DFT results

| Formula | Symmetry | System | Method | Remark | Result | measured |
|---|---|---|---|---|---|---|
| Mn2Fe | C2/c | - | DFT-r2SCAN | - | bulk modulus 315 GPa | - |
| beta-cristobalite SiO2 | I-42d | applied [110]–[001] shear of +1.2% | DFT-PBEsol | without LO-TO splitting | highest zone-center phonon frequency 1110 cm-1 | unstrained SiO2 (P42/mnm): highest zone-centre phonon 966.2 cm⁻¹ (Raman) |
| V2PdN | P63/mmc | - | MS2 | - | density of states within about 0.2 eV of the Fermi level 0.612 states/eV per atom | - |
| NbCu2 | P6/mmm | - | MACE-MPA-0 (machine-learned potential) | - | volume 14.0 Å³/atom | - |
| Ta5Pt | C2/m | - | EAM (force field) | without LO-TO splitting | highest zone-center phonon frequency 163 cm-1 | - |
| NbAg4 | I4/m | - | WC | - | density of states within about 0.2 eV of the Fermi level 1.023 states/eV per atom | - |
| Na2PoI6 | I4/m | - | PBEsol0 | - | theoretical smallest direct gap 3.372 eV | - |
| Be3ZnSeTe3 | Pm | -2% biaxial strain parallel to (100) | GFN1-xTB (tight binding) | without LO-TO splitting | highest zone-center phonon frequency 678 cm-1 | - |
| Ba2MgTe2I2 | I4/mmm | - | DFT-r2SCAN | - | hole mass (harmonic mean over directions) 0.583 m_e | - |
| ordered Cd0.25Mg0.75O | R-3m | - | DFT-PBEsol | - | elastic constant C33 311.6 GPa; elastic constant C44 78.44 GPa; Poisson's ratio (Hill average) 0.252; longitudinal speed of sound in a polycrystal 7.352 km/s; transverse speed of sound in a polycrystal 4.235 km/s; elastic Debye temperature 644.5 K | - |
| Ba2S3 | Cmc21 | - | DFT-r2SCAN | - | density 4.114 g/cm³; mean distance to the nearest neighbour 2.733 Å; lattice constant a 8.247 Å; lattice constant b 8.935 Å; lattice constant c 8.126 Å; mean distance from S to its nearest neighbour 2.502 Å | Ba2S3 (I41md): density 4.13 g/cm³ (single crystal, X-ray density, X-ray diffraction) |
| LiSr2CuO4 | P4/mmm | - | DFT-r2SCAN | without LO-TO splitting | highest zone-center phonon frequency 595 cm-1 | - |
| CuMg2AlTe4 | I-42m | - | EV93 | - | mean electron effective mass 0.20 m_e | - |
| ordered LaW2Si0.5Ge1.5C | I4mm | - | MACE-MPA-0 (machine-learned potential) | - | volume 16.9 Å³/atom | - |
| ordered Sn0.4Ge0.6S0.4Se0.6 | R3m | external pressure of 0.5 GPa | DFT-PBEsol | without LO-TO splitting | highest zone-center phonon frequency 238 cm-1 | - |
| CSi3 | Pmmn | - | DFT-PBEsol | without LO-TO splitting | highest zone-center phonon frequency 781 cm-1 | - |
| ordered Ba0.5Sr0.5AgGa3 | Amm2 | - | DFT-PBEsol | - | theoretical band gap 0.00 eV | - |
| Ca3S2Te | P-3m1 | - | PBEsol+D3(BJ) | - | lowest optical phonon at the zone centre (negative if imaginary) 103.3 cm⁻¹ | - |
| LaIrGa3 | I4mm | - | LAK | - | theoretical band gap 0.00 eV | - |
| LaSH | P-6m2 | - | DFT-PBEsol | - | mean electron effective mass 0.37 m_e | - |
| Ba2IrO4 | I4/mmm | -1.5% axial strain along [110] at fixed cross-section | DFT-r2SCAN | - | mean distance to the nearest neighbour 2.206 Å; shortest distance from Ba to its first shell of neighbours 2.673 Å; longest distance from Ba to its first shell of neighbours 2.838 Å | - |
| ReAgF6 | R-3 | - | WC | - | net magnetic moment 0.25 μB/atom | - |
| Ra3Sr3Te2O4 | P-1 | - | PET-MAD-S 1.6 (machine-learned potential) | - | volume 31.0 Å³/atom | - |
| Sc3CoAl3SiGe | P-6 | - | PBEsol+DMFT | - | largest lasting moment of a d shell in the paramagnet 0.076 μB; largest instantaneous moment of a d shell 1.372 μB; mass enhancement of the quasiparticles 1.070 | - |
| rock-salt ZrC | Fm-3m | +3% biaxial strain in the (110) plane | DFT-r2SCAN | - | density 6.269 g/cm³; mean distance to the nearest neighbour 2.375 Å; shortest distance from C to its first shell of neighbours 2.375 Å; longest distance from C to its first shell of neighbours 2.426 Å; strain normal to the (110) plane -1.422 % | unstrained ZrC (Fm-3m): density 6.7 g/cm³ (ceramic, bulk density) |
| HfAuIn | P4/nmm | - | PET-MAD-S 1.6 (machine-learned potential) | - | energy relative to the F-43m structure 117.6 meV/atom | - |
| CaTiO3 | R-3 | - | MS-PBEl | - | formation energy -3.11 eV/atom | CaTiO3 (Pnma): formation enthalpy -1660.6 kJ/mol (298 K) |
| LiYS2 | I41/amd | - | DFT (LDA) | - | lowest optical phonon at the zone centre (negative if imaginary) 107.7 cm⁻¹ | - |
| Sc6Sn2SiTe3 | C2/m | at 0.5 GPa | DFT-HSE06 | - | volume 24.6 Å³/atom | - |
| Sr2MgAu | Amm2 | - | DFT-r2SCAN | - | electron-phonon coupling constant λ 0.320; electrons' mean free path at 300 K 7.652 nm | - |
| SrCa2LaRu | P4/mmm | - | PET-OMat-S (machine-learned potential) | without LO-TO splitting | highest zone-center phonon frequency 184 cm-1 | - |
| Mg2ZnSe2Te | I-4m2 | - | DFT-PBEsol | - | lowest optical phonon at the zone centre (negative if imaginary) 46.41 cm⁻¹; mean electronic relative permittivity 5.941; long-wavelength refractive index (mean over directions) 2.437 | - |